formula & symmetry & system & functional & remark & result & experimental value \\
\hline
Fe5O8 & R-3m & - & r²SCAN & - & formation energy -1.55 eV per atom & - \\
NiSc$_{4}$N$_{4}$ & I4/mmm & - & Meep, on r2SCAN & - & wire-grid extinction ratio at 193 nm 33.3 dB; wire-grid transmittance at 193 nm 27 % & - \\
Ta$_{3}$W$_{2}$B$_{12}$ & R-3m & - & r²SCAN & - & volume 8.8 Å³ per atom & - \\
D03 Fe$_{3}$Be & - & - & r²SCAN & - & theoretical band gap 0.00 eV & - \\
YHF$_{2}$ & Fm-3m & - & r²SCAN & - & volume 10.4 Å³ per atom & - \\
Ga$_{2}$GeO$_{5}$ & Imm2 & - & DD-r2SCANH with spin-orbit coupling & - & theoretical band gap 5.49 eV & - \\
CsInTe2 & I-4m2 & - & r²SCAN & - & volume 40.7 Å³ per atom & CsInTe2 (C2/c): volume 42.56 Å³/atom (293 K, diffraction) \\
KNaLaAg(BO$_{3}$)$_{2}$ & P2$_{1}$/c & - & HSE06 & - & net magnetic moment 0.00 μB per atom & - \\
WTeSe & R3m & - & r2SCAN+rVV10 & with spin-orbit coupling & energy above competing phases 55 meV/atom & - \\
calcium titanium trioxide (01-15) & R-3c & - & r²SCAN & - & surface energy 1.22 J/m² & - \\
TiTa$_{10}$Nb$_{3}$C$_{7}$ & P3 & - & r²SCAN & - & volume 13.8 Å³ per atom & - \\
Hf$_{2}$MoTe$_{2}$ & I4/mmm & - & optB86b-vdW & - & volume 23.1 Å³ per atom & - \\
yttrium tungstate & C2/c & - & r2SCAN0 & - & theoretical band gap 6.98 eV & - \\
rock-salt cadmium monoxide & - & - & HSE06 with spin-orbit coupling where it matters, averaged at 300 K & - & mean hole mass in HSE06 0.88 mₑ & - \\
Cu$_{2}$AuVSe$_{4}$ & P-42m & temperature: 600, bands: hse06, carriers: holes, doping: 19 & phonons at Γ and the response to a field (r2SCAN) & - & static permittivity, as AMSET was given it 8.7; polar phonon's effective energy 17 meV & - \\
Ca2ZnSb2O8 & C2/m & - & r2SCAN+rVV10 & - & shear modulus 48 GPa; Young's modulus 127 GPa & - \\
Ti$_{3}$InO (011) & Cmcm & - & r²SCAN & - & work function 3.80 eV & - \\
Cs$_{14}$Rb$_{4}$O$_{7}$ & P-3 & - & r2SCAN+rVV10 & - & volume 46.8 Å³ per atom & - \\
Ba$_{2}$AuAs & R-3m & - & r2SCAN+rVV10 & - & shear modulus 15 GPa; Young's modulus 38 GPa & - \\
CdTe3 & Cc & temperature: 600, bands: hse06, carriers: holes, doping: 19 & strained cells' stresses (r2SCAN+rVV10) & - & longitudinal modulus, as AMSET was given it 45 GPa & - \\
trimagnesium dinitride & Ia-3 & - & Boltzmann equation in r2SCAN & - & share of the lattice thermal conductivity that is tunnelling between modes at 300 K by the Boltzmann equation in r2SCAN 7.22 %; ratio of the best direction's lattice thermal conductivity to the worst's at 300 K by the Boltzmann equation in r2SCAN 1.00; lattice thermal conductivity in its worst direction at 300 K by the Boltzmann equation in r2SCAN 14.47 W/(m K); mean width of the phonons, as a share of their frequency, at 300 K by the Boltzmann equation in r2SCAN 1.07 %; mean lattice thermal conductivity at 300 K by the Boltzmann equation in r2SCAN 14.47 W/(m K); mean lattice thermal conductivity in r2SCAN at 300 K in grains of 20 nm 4.7 W/(m K) & - \\
strontium metatantalate & P-31m & - & HSE06 & - & formation energy -3.11 eV per atom & - \\
gallium antimonate & Cmmm & - & r²SCAN & - & lattice thermal conductivity in its best direction at 300 K by the Boltzmann equation in r2SCAN 44.16 W/(m K) & - \\
V$_{2}$CrMnSi & R3m & temperature: 300 & Boltzmann equation in r2SCAN & without scattering by spins & mean lattice thermal conductivity in r2SCAN at 300 K 65.7 W/(m K); lattice thermal conductivity in its worst direction at 300 K by the Boltzmann equation in r2SCAN 63.43 W/(m K); ratio of the best direction's lattice thermal conductivity to the worst's at 300 K by the Boltzmann equation in r2SCAN 1.05 & - \\